DFT results

calcium nitride hydride (Ca$_{2}$NH) [P$\bar{3}$m1], +4.5% shear strain between [11-20] and [1-100]; PW91; theoretical smallest valence-to-conduction band gap at the same k-point 1.680 eV
antimony triiodide (SbI$_{3}$), isolated sheet; PBE; theoretical smallest valence-to-conduction band gap at the same k-point 2.361 eV
Sc2Y3In3O12 [R3]; LAK; theoretical smallest valence-to-conduction band gap at the same k-point 3.992 eV
MoSeTe, isolated sheet, +2.4% biaxial strain in its plane; LDA; theoretical smallest valence-to-conduction band gap at the same k-point 0.972 eV
zirconium disulfide (ZrS$_{2}$) [P4$_{2}$/nmc]; GW (G0W0 from PBE); theoretical smallest valence-to-conduction band gap at the same k-point 1.617 eV
In$_{2}$AlAs$_{3}$ [I$\bar{4}$m2]; PBE (remark: doubtful: the gap is so narrow that the bands may be crossed or inverted); theoretical smallest valence-to-conduction band gap at the same k-point 0.141 eV
HfZr$_{2}$SiO$_{8}$ [I$\bar{4}$], at 5 GPa; HSE06@PBE; theoretical smallest valence-to-conduction band gap at the same k-point 6.290 eV
Ga$_{3}$AlN$_{4}$ [Pm], at 20 GPa; GW (G0W0 from PBEsol); theoretical smallest valence-to-conduction band gap at the same k-point 4.490 eV; vs experiment: Ga3AlN4 (alloy, P63mc): band gap = 3.95 eV (film, 106 nm, 300 K, spectroscopic ellipsometry)
monoclinic silver carbonate, -2.4% uniaxial strain along [010], other dimensions held; r²SCAN; theoretical smallest valence-to-conduction band gap at the same k-point 1.569 eV
Ge$_{3}$Si$_{3}$N$_{8}$ [C2]; HSE06@PBE; theoretical smallest valence-to-conduction band gap at the same k-point 4.617 eV
Sr$_{2}$BiTaO$_{6}$ [Pmm2], at 4 GPa; HSE06; theoretical smallest valence-to-conduction band gap at the same k-point 3.209 eV
In$_{3}$SbS$_{2}$Se$_{4}$ [Cm], +1% uniaxial strain along [100]; PBE+D3(BJ); theoretical smallest valence-to-conduction band gap at the same k-point 0.654 eV
InGaAl8P10 [Cm]; PBE+D3(BJ); theoretical smallest valence-to-conduction band gap at the same k-point 1.556 eV
TaVO$_{5}$ [P2/m], at 15 GPa; HSE06; theoretical smallest valence-to-conduction band gap at the same k-point 2.837 eV
MgHgS$_{2}$ [P$\bar{4}$m2], -1.2% biaxial strain in the (001) plane; GW (G0W0 from PBE); theoretical smallest valence-to-conduction band gap at the same k-point 1.979 eV
AlBN$_{2}$ [Pmm2], at 4 GPa; GLLB-SC; theoretical smallest valence-to-conduction band gap at the same k-point 4.659 eV
zinc blende SiGe [F$\bar{4}$3m]; GW (G0W0 from PBEsol); theoretical smallest valence-to-conduction band gap at the same k-point 2.835 eV
NaLiTa$_{2}$O$_{6}$ [R32]; HSE06; theoretical smallest valence-to-conduction band gap at the same k-point 4.496 eV
Ba10As5ClBr4 [R-3m]; RPBE; theoretical smallest valence-to-conduction band gap at the same k-point 1.192 eV
α-MgCl2 [R-3m], +3% biaxial strain in the (0001) plane, other dimensions held; PBEsol+D3; theoretical smallest valence-to-conduction band gap at the same k-point 5.043 eV; vs experiment: unstrained MgCl2 (R-3m): band gap = 9.2 eV
InAlN2 [P3m1]; PBE; theoretical smallest valence-to-conduction band gap at the same k-point 0.909 eV; vs experiment: Al0.5In0.5N (alloy, wurtzite, P63mc): optical gap = 2.56 eV (film, sputtered on sapphire, degenerate n-type 10^20-10^21 cm-3, Burstein-Moss shifted)
ZnCl2, sheet, -1% biaxial strain in its plane; HSE06@PBE; theoretical smallest valence-to-conduction band gap at the same k-point 6.014 eV
monoclinic LiYO$_{2}$, +2.4% biaxial strain in the (001) plane, other dimensions held; GLLB-SC; theoretical smallest valence-to-conduction band gap at the same k-point 7.443 eV
Lu$_{4}$Ag$_{2}$LiCuS$_{8}$ [Cm], -0.75% biaxial strain in the (001) plane; PBEsol+D3(BJ); theoretical smallest valence-to-conduction band gap at the same k-point 1.699 eV